Simulation summary

[PBEsol] Pt₂NiCu₉ (space group P4/mmm, No. 123), shear strain of +1.2% between the [001] and [100] directions: E_strain = 0.492 meV atom⁻¹
[GFN1-xTB (tight binding)] W₄SSe₇ (space group P3m1, No. 156): electron effective mass m* = 0.69 m_e
[r2SCAN] InPO₃ (space group R32, No. 155) (remark: doubtful: it includes the strain energy of another functional's geometry): E_form = -1.04 eV atom⁻¹
[r2SCAN] ZrCoBi (space group F4̄3m, No. 216), under biaxial strain of +4.5% in the (110) plane, other dimensions fixed (remark: doubtful): electron effective mass m* = 1.68 m_e
[MACE-MPA-0 (machine-learned potential)] Pd3In2AlI2 (space group I-4m2) (remark: doubtful: it includes the strain energy of another functional's geometry): E_form = -0.42 eV atom⁻¹
[PBE] full-Heusler Co₂MnGa, uniaxial ε_[110] = +1.5%, ε⊥ = 0: computed VBM–CBM gap = 0.00 eV; vs experimental value: unstrained Co2MnGa (L2_1 full Heusler, Fm-3m): band gap = 0 eV (metallic, no gap)
[r2SCAN] Hf3ZrO8 (space group P-42m), -1.5% biaxial strain in the (001) plane: computed VBM–CBM gap = 5.11 eV
[PBE+D3(BJ)] HfZrSe4 (space group P-3m1), +2.4% shear strain between [1-100] and [11-20]: average nearest-neighbor distance = 2.667 Å, shortest Zr nearest-neighbour distance = 2.674 Å, longest Zr–neighbour distance in the first coordination sphere = 2.693 Å
[PBEsol] hcp Ni (space group P63/mmc), at 4.5 GPa: computed VBM–CBM gap = 0.00 eV; vs experimental value: Ni (phase not stated) at ambient pressure: band gap = 0 eV (a metal, no gap)
[SCAN] CaAl₂ZrO₆ (space group P4/mmm, No. 123) (remark: doubtful: it includes the strain energy of another functional's geometry): E_form = -3.33 eV atom⁻¹
[HSEsol] GaP: computed Eg^dir = 2.446 eV; vs experimental value: smallest direct gap = 2.76 eV (E0 transition)
[PBE] VTaC₂ (space group P4/mmm, No. 123): elastic stiffness c13 = 114.5 GPa, elastic stiffness c33 = 694.8 GPa, elastic stiffness c44 = 180.0 GPa
[PBEsol] TaNbP₂ (space group Pmm2, No. 25), under biaxial strain of -3% in the (001) plane, other dimensions fixed: average nearest-neighbor distance = 2.465 Å, shortest P nearest-neighbour distance = 2.462 Å, longest P–neighbour distance in the first coordination sphere = 2.471 Å
[PBEsol] As₃Sb (space group Pm, No. 6), at 1 GPa: lowest zone-center optical phonon frequency (negative if imaginary) = 62.30 1/cm
[PBE+D3] Cu₂GaAlO₄ (space group P2/m, No. 10), at 2.5 GPa: mean atomic volume = 10.5 Å³ per atom
[PET-OMat-S (machine-learned potential)] MnFePd2 (space group P4/mmm) (remark: not the ground state): GH = 47.70 GPa, VRH Young's modulus = 127.0 GPa, elastic stiffness c11 = 156.1 GPa, elastic stiffness c12 = 88.23 GPa, elastic stiffness c13 = 121.5 GPa, elastic stiffness c33 = 178.9 GPa
[PBEsol] WSSe, sheet, isotropic in-plane strain of +0.5%: E_strain = 0.688 meV atom⁻¹, avg. in-plane σ2D (tension > 0) = 0.818 N/m
[PET-OMat-S (machine-learned potential)] NiCu₂Al (space group Cmmm, No. 65), (010) biaxial strain, ε = +1.5%: mean atomic volume = 12.1 Å³ per atom
[PBE] MnFePt₃Ni₃ (space group P4mm, No. 99): mean atomic volume = 13.3 Å³ per atom
[PBE] TaNb₂Bi₃ (space group Cm, No. 8): E_form = 0.39 eV atom⁻¹
[WC] Sn2SSe (space group Pmn21): computed VBM–CBM gap = 0.46 eV
[SevenNet-0 (machine-learned potential)] cinnabar HgTe (space group P3₁21, No. 152): mean atomic volume = 33.2 Å³ per atom; vs experimental value: HgTe (F-43m): volume = 33.85 Å³/atom (diffraction)
[PET-OMat-S (machine-learned potential)] GaAlNP (space group R3m, No. 160), at 2.5 GPa: mean atomic volume = 15.1 Å³ per atom
[PBE] CoFeF₄ (space group Cmmm, No. 65): largest on-site spin moment = 3.637 μ_B